Simulation summary

- TiGaF5 [C2/c]: hybrid DFT (HSE06) theoretical maximum bandgap in the neighbourhood of the Fermi energy 2.651 eV, theoretical E_gap (HOMO-LUMO) 2.651 eV
- BeHgZn2Te4 [#82], Cd on the Zn site (site 2 of 2), sublattice concentration 1/10: DFT (PBEsol) theoretical maximum bandgap in the neighbourhood of the Fermi energy 1.054 eV, theoretical E_gap (HOMO-LUMO) 1.054 eV
- Na4AgI5 [#166]: DFT-LDA theoretical maximum bandgap in the neighbourhood of the Fermi energy 2.307 eV, theoretical E_gap (HOMO-LUMO) 2.307 eV
- BaRh2F12 [P-1], neutral F vacancy (site 1 of 6), 30-atom cell: r²SCAN+D3(BJ) (remark: doubtful: the result may have an error that comes from the set-up or the analysis) theoretical maximum bandgap in the neighbourhood of the Fermi energy 0.552 eV
- Al3BN2P2 [P-4m2], neutral B vacancy, 64-atom cell: hybrid DFT (HSE06) theoretical maximum bandgap in the neighbourhood of the Fermi energy 0.610 eV, theoretical E_gap (HOMO-LUMO) 0.000 eV
- LiSr2SiO4F [P21/m], Na substituting for Li, 1 in 4: B1WC theoretical maximum bandgap in the neighbourhood of the Fermi energy 6.225 eV, theoretical E_gap (HOMO-LUMO) 6.225 eV
- Hg2SnSiP4 [#82], As on the P site, sublattice concentration 1/16: hybrid DFT (HSE06) theoretical maximum bandgap in the neighbourhood of the Fermi energy 1.117 eV, theoretical E_gap (HOMO-LUMO) 1.117 eV
- RbNaHg2Br6 [#148], Ga on the Hg site, sublattice concentration 1/8: PBEsol+D3(BJ) theoretical maximum bandgap in the neighbourhood of the Fermi energy 1.661 eV, theoretical E_gap (HOMO-LUMO) 0.193 eV
- monoclinic Ba2BiTaO6, P on the O site (4-fold site), sublattice concentration 1/18: r²SCAN+D3(BJ) theoretical maximum bandgap in the neighbourhood of the Fermi energy 2.103 eV, theoretical E_gap (HOMO-LUMO) 0.731 eV; vs experimental value: Ba2BiTaO6 (R-3): band gap 3.2 eV (film, 40 nm, optical absorption)
- InWO4F [C2/m], neutral W vacancy, 42-atom cell: hybrid DFT (HSE06) theoretical maximum bandgap in the neighbourhood of the Fermi energy 2.549 eV, theoretical E_gap (HOMO-LUMO) 2.549 eV, M_tot per cell 6 μ_B, largest single-site spin moment (m_max) 1.639 μ_B
- LiNbO3-type magnesium titanium trioxide [#161], Ga on the Ti site, sublattice concentration 1/8: DFT (r2SCAN) theoretical maximum bandgap in the neighbourhood of the Fermi energy 3.676 eV, theoretical E_gap (HOMO-LUMO) 0.000 eV; vs experimental value: undoped MgTiO3 (geikielite, R-3): band gap 3.7 eV
- K2PbSSe [#2], neutral S-on-Se antisite defect, 30-atom host supercell: HSE12s theoretical maximum bandgap in the neighbourhood of the Fermi energy 1.694 eV, theoretical E_gap (HOMO-LUMO) 1.694 eV
- Cd5ZnSe5Te [#25], neutral Se vacancy (site 4 of 5), 24-atom host supercell: hybrid DFT (HSE06) theoretical maximum bandgap in the neighbourhood of the Fermi energy 1.501 eV, theoretical E_gap (HOMO-LUMO) 1.501 eV
- BZrN2Cl [#119], S on the N site, sublattice concentration 1/10: WC theoretical maximum bandgap in the neighbourhood of the Fermi energy 2.448 eV, theoretical E_gap (HOMO-LUMO) 0.000 eV
- Mg2ZnO3 [#123]: GW (G0W0 from PBEsol) theoretical maximum bandgap in the neighbourhood of the Fermi energy 4.275 eV, theoretical E_gap (HOMO-LUMO) 4.275 eV
- ringwoodite (dimagnesium silicate), Pb on the Si site, sublattice concentration 1/8: hybrid DFT (HSE06) theoretical maximum bandgap in the neighbourhood of the Fermi energy 4.516 eV, theoretical E_gap (HOMO-LUMO) 4.516 eV; vs experimental value: undoped Mg2SiO4 (forsterite, Pnma): band gap 8.7 eV (300 K, normal-incidence specular reflectance)
- RbKSb2S4 [#5]: DFT-LDA theoretical maximum bandgap in the neighbourhood of the Fermi energy 1.569 eV, theoretical E_gap (HOMO-LUMO) 1.569 eV
- Li2InAlSe4 [#121], neutral Cu interstitial, 40-atom host supercell: hybrid DFT (HSE06) theoretical maximum bandgap in the neighbourhood of the Fermi energy 2.254 eV, theoretical E_gap (HOMO-LUMO) 0.000 eV
- Sc5Ga2N7 [#12]: hybrid DFT (HSE06) theoretical maximum bandgap in the neighbourhood of the Fermi energy 1.772 eV, theoretical E_gap (HOMO-LUMO) 1.772 eV
- KNaZnO2 [C2/c]: DD-r²SCANH theoretical maximum bandgap in the neighbourhood of the Fermi energy 5.049 eV, theoretical E_gap (HOMO-LUMO) 5.049 eV
- Sr8AuAs5 [I-4], neutral C interstitial, 28-atom cell: RS-DDH theoretical maximum bandgap in the neighbourhood of the Fermi energy 0.872 eV, theoretical E_gap (HOMO-LUMO) 0.872 eV
- CaAg2GeF8 [#65]: DFT (r2SCAN) theoretical maximum bandgap in the neighbourhood of the Fermi energy 2.176 eV, theoretical E_gap (HOMO-LUMO) 2.176 eV
- RbBrCl2 [P63/mmc], neutral Kr interstitial, 32-atom cell: DD-RSH-CAM theoretical maximum bandgap in the neighbourhood of the Fermi energy 6.059 eV, theoretical E_gap (HOMO-LUMO) 6.059 eV
- K3CrH6 [Fm-3m], neutral Cr interstitial, 40-atom cell: AM05 (remark: doubtful: the moment doesn't fit the electron count, so bands are partly filled on this k-mesh) theoretical maximum bandgap in the neighbourhood of the Fermi energy 0.674 eV, theoretical E_gap (HOMO-LUMO) 0.000 eV
- In6AlP7 [#160]: hybrid DFT (HSE06) theoretical maximum bandgap in the neighbourhood of the Fermi energy 1.619 eV, theoretical E_gap (HOMO-LUMO) 1.619 eV
- rhombohedral graphite (carbon) [#166], substitutional P, sublattice concentration 1/50: hybrid DFT (HSE06) theoretical maximum bandgap in the neighbourhood of the Fermi energy 0.298 eV, theoretical E_gap (HOMO-LUMO) 0.000 eV; vs experimental value: undoped C (diamond, Fd-3m): band gap 5.48 eV (298 K)
- HfGe3O8 [#10], neutral Hf vacancy, 48-atom host supercell: hybrid DFT (HSE06) theoretical maximum bandgap in the neighbourhood of the Fermi energy 1.843 eV, theoretical E_gap (HOMO-LUMO) 0.312 eV, M_tot per cell 4 μ_B, largest single-site spin moment (m_max) 0.816 μ_B
- Ga2SSe2 [#9]: DFT (PBEsol) theoretical maximum bandgap in the neighbourhood of the Fermi energy 1.477 eV, theoretical E_gap (HOMO-LUMO) 1.477 eV
- NaAlSe2 [C2/m], neutral Na-on-Al antisite, 48-atom cell: HISS theoretical maximum bandgap in the neighbourhood of the Fermi energy 3.115 eV, theoretical E_gap (HOMO-LUMO) 3.115 eV
- stannite copper cadmium tin sulphide, Mo on the Sn site, sublattice concentration 1/5: LC-ωPBE theoretical maximum bandgap in the neighbourhood of the Fermi energy 6.405 eV, theoretical E_gap (HOMO-LUMO) 6.405 eV, M_tot per cell 2 μ_B, largest single-site spin moment (m_max) 1.699 μ_B; vs experimental value: undoped Cu2CdSnS4 (stannite, I-42m): band gap 1.29 eV (direct)
- LuVO4 (lutetium vanadate) [#63], Ta on the vanadium site, sublattice concentration 1/6: HISS theoretical maximum bandgap in the neighbourhood of the Fermi energy 5.683 eV, theoretical E_gap (HOMO-LUMO) 5.683 eV; vs experimental value: undoped LuVO4 (I41/amd): band gap 3.87 eV (luminescence excitation spectra)
- Ga3Al5As8 [#6], Cd on the Al site (site 2 of 5), sublattice concentration 1/10: DFT-LDA theoretical maximum bandgap in the neighbourhood of the Fermi energy 0.796 eV, theoretical E_gap (HOMO-LUMO) 0.000 eV